DFT results

MgZn3S4 [R3m] by HSE => theoretical smallest direct gap 3.462 eV; vs experiment: Zn0.75Mg0.25S (alloy, P63mc): band gap 3.95 eV (film, 300 K, optical transmission)
Zr2N2O [C2/m], +1% biaxial strain in the (100) plane by GGA-PBEsol => energy relative to the unstrained cell 2.579 meV/atom, mean in-plane stress, positive in tension 3.450 GPa
Ni$_4$SnSb [P4mm], under +4.5% shear between [001] and [110] by MS-PBEl => density of states within about 0.2 eV of the Fermi level 0.687 states/eV per atom
Hf$_4$Ru$_3$Zn [P4/mmm], with the lattice vectors of Hf$_4$Fe$_3$Zn by HSE => theoretical band gap 0.00 eV
MoRuAl [P$\bar{6}$m2] by MACE-MPA-0 (machine-learned potential) (remark: without LO-TO splitting) => highest zone-center phonon frequency 303 cm-1
Ca$_3$V$_2$O$_7$ [I4/mmm] by r²SCAN => net magnetic moment 0.17 μB/atom
GdSnO [P4/nmm] by TASK => density of states within about 0.2 eV of the Fermi level 0.163 states/eV per atom, spin polarisation near the Fermi level 1.91 %, largest spin moment on one atom 6.752 μB
Pb$_3$Au$_2$Zn$_2$P$_4$ [P$\bar{3}$m1], under +2.4% shear between [11$\bar{2}$0] and [0001] by HSE => theoretical band gap 0.00 eV
InGa6Sb3As4 [R3m] by SevenNet-l3i5 (machine-learned potential) => elastic constant C44 19.28 GPa, Poisson's ratio (Hill average) 0.297, Vickers hardness (empirical estimate) 3.228 GPa, longitudinal speed of sound in a polycrystal 3.751 km/s, transverse speed of sound in a polycrystal 2.016 km/s, elastic Debye temperature 223.3 K
SrCuGe3 [I4mm] by HSE => lowest optical phonon at the zone centre (negative if imaginary) 93.64 cm⁻¹
Ga$_3$AlPAs$_3$ [P3m1], (10$\bar{1}$0) biaxial strain, ε = -1% by GFN1-xTB (tight binding) => volume 22.7 Å³/atom
alpha-Hg$_2$MoO$_4$ by GW (G0W0 from HSE06) => theoretical band gap 3.23 eV
hexagonal PdTe, under +1.5% shear between [1$\bar{1}$00] and [0001] by optB88-vdW => lowest optical phonon at the zone centre (negative if imaginary) 69.83 cm⁻¹
Ca$_2$MgAu$_4$Ga$_3$ [P$\bar{4}$m2] by BLYP (remark: doubtful: it includes the strain energy of another functional's geometry) => formation energy -0.62 eV/atom
YPd$_5$S [P4/mmm] by HSE => density of states within about 0.2 eV of the Fermi level 0.328 states/eV per atom
Mo$_6$Al$_7$ [R$\bar{3}$m], +1% [0001] uniaxial strain by r2SCAN+D3(BJ) => density of states within about 0.4 eV of the Fermi level 0.532 states/eV per atom, energy relative to the unstrained cell 1.502 meV/atom, uniaxial stress, positive in tension 3.404 GPa
Ba$_2$Pd$_3$O$_5$ [Cmmm], pressurized to 20 GPa by GGA-PBEsol => density of states within about 0.2 eV of the Fermi level 0.546 states/eV per atom
WRu [P4/nmm] by GGA-PBEsol => theoretical band gap 0.00 eV; vs experiment: WRu (phase not stated): band gap 0 eV (a metal, no gap)
Li3NbO4 [I-42m] by mBJ => hole mass (harmonic mean over directions) 2.586 m_e
WMnFeAl [F$\bar{4}$3m] by MACE-MPA-0 (machine-learned potential) => lowest optical phonon at the zone centre (negative if imaginary) 164.1 cm⁻¹
Mn$_2$PtPdNi$_2$ [P4/mmm], pressurized to 4 GPa by PBEsol+DMFT => largest lasting moment of a d shell in the paramagnet 3.651 μB, largest instantaneous moment of a d shell 3.785 μB
La$_2$InTe [R$\bar{3}$m], R$\bar{3}$m-ordered by SG4 => density of states within about 0.4 eV of the Fermi level 0.631 states/eV per atom
Ru$_7$Sn$_3$ [C2/m] by GGA-PBEsol => density of states within about 0.2 eV of the Fermi level 1.125 states/eV per atom
Al$_2$SeSCl$_2$ [Pm] by MN12-SX (remark: doubtful) => mean electron effective mass 0.40 m_e